Simulation summary

orthorhombic Na2CdSnS4 (space group #31) by DFT-HSE06 => theoretical energy band gap 2.8 eV
orthorhombic ZrRu3O8 (space group #71) by DFT-r2SCAN (remark: the magnetic order is undecided) => total magnetic moment per atom 0.2 μ_B/atom
CaGe4O9 (space group C2) by DFT-r2SCAN => donor level depth E_C − E_D (hydrogenic model) 52.7 meV, donor Bohr radius 11.8 angstrom, static dielectric constant for point-charge screening 11.6
orthorhombic Rb2SrBr4 (011) surface (space group #55) by r2SCAN+rVV10 => E_surf 0.3 J m-2
orthorhombic Mn2Fe3Al3 (001) surface (space group #71) by DFT-r2SCAN => E_surf 1.9 J m-2
tetragonal Ba3SiO5 (space group #140) by the study of doping limits (r2SCAN, against HSE06's band edges) => n-type doping limit below the conduction band minimum 0.72 eV, VBM-referenced Fermi energy at the hole-doping limit 0.56 eV
trigonal Nb4N3 (space group #162) by DFT-r2SCAN => volume per atom 12 Å^3/atom
orthorhombic YPdGe (space group #44) by DFT-r2SCAN => bulk modulus B_0 108 GPa
monoclinic Sm2Mo2C3 (space group #14) by DFT-r2SCAN => shear modulus 73 GPa, modulus of elasticity 189 GPa
hexagonal ErPtSn (space group #189) by DFT-r2SCAN => formation energy from the elements -1.2 eV per atom
C18F16 (space group P-1), B on C's site by r2SCAN+rVV10, against HSE06's band edges => deepest defect energy level (above the VBM or below the CBM, whichever is closer) 1.71 eV, donor level below the CBM 2.99 eV, dopant acceptor ionization energy E_A − E_V 1.83 eV
rhombohedral ordered ZnTe0.5Se0.5 (space group #160), point defect Ag(i) by r2SCAN+rVV10 (remark: may include the filling of a band) => E_bind (single Ag interstitial) -2.31 eV
orthorhombic ZnGa2GeN4 (space group #31) by HSE06+D3 => total magnetic moment per atom 0.0 μ_B/atom
rhombohedral Ho2NBr2 (space group #166) by r2SCAN+rVV10 => formation energy from the elements -2.0 eV per atom
one-dimensional long-period superstructure PdCu3 (space group P4/mmm) by DFT-r2SCAN => volume per atom 12 Å^3/atom; vs experiment: PdCu3 (P4mm): volume = 12.61 Å³/atom (diffraction)
ε-InSe, point defect V(Se)×, Se-rich by r2SCAN+rVV10 => formation enthalpy 2.6 eV
monoclinic Ca8Mg8(NO4)(AsO4)7F8 (space group #5) by r2SCAN, harmonic => r2SCAN-calculated lowest optical vibrational frequency at Γ (minus sign for imaginary modes) 52 cm^-1, r2SCAN wavenumber of the highest optical mode at Γ excluding the non-analytical term 950 cm^-1, softest cell-doubling zone-boundary phonon in r2SCAN (imaginary frequencies given as negative) 42 cm^-1, largest imaginary phonon frequency (r2SCAN, given as negative, 0 if none) 0 cm^-1, maximum phonon wavenumber at the r2SCAN level 961 cm^-1, first moment of the normalized r2SCAN phonon density of states 389 cm^-1
tetragonal ordered Mg0.75Cd0.25Te (space group #115) by G0W0 with spin-orbit coupling => theoretical energy band gap 3.1 eV; vs experiment: Mg0.75Cd0.25Te (alloy, F-43m): band gap = 2.8 eV (film)
HfPtGe (space group Pnma), (101) surface by DFT-PBEsol => E_surf 2.0 J m-2
orthorhombic Pb3ZrTi2O9 (space group #25) by r2SCAN+U => first-step weight loss due to O2 release 1.7 %
tetragonal Nb4WSi3 (001) surface (space group #140) by DFT-r2SCAN => E_surf 2.4 J m-2
orthorhombic K2ZnTe2 (space group #72) by r2SCAN+rVV10 => elongation ratio of the Wulff shape 1.31, equilibrium morphology flatness 1.24, relative area of the most exposed facet family in the Wulff construction 30 %, weighted surface energy of the Wulff shape 0.30 J m-2, formation energy of a 5-nanometer particle -0.943 eV per atom, degree of sphericity of the equilibrium crystal habit 0.904
tetragonal Hf5Au3 (space group #123) by DFT-r2SCAN => bulk modulus B_0 145 GPa
beta-NaFeO2-type ZnGeN2 (210) surface by DFT-r2SCAN (remark: may be polar) => E_surf 2.0 J m-2